compound  space group  system  method  remark  maximum local spin moment [Bohr magnetons]  measured
CoSr2Se3O9  #2  -  DFT-r2SCAN  -  2.690  -
FeNa3Rb2O4  #72  -  PBE+U  -  4.130  -
AlCrCd4O7  #194  -  DFT-r2SCAN  -  3.040  -
Co3Mg2O5  #44  -  TPSS  doubtful  2.369  -
HoCs3Br6  #225  -  DFT-PBEsol  -  3.759  -
V2CrTlO8  #11  -  PBE+U  -  1.200  -
Cr2Cd2O5  #46  -  DFT-r2SCAN  -  2.920  -
ramsdellite MnO2  Pnma  +3% biaxial strain in the (001) plane  LDA+U  -  2.661  unstrained MnO2 (P42/mnm): ordered moment = 2.34 μB (for Mn)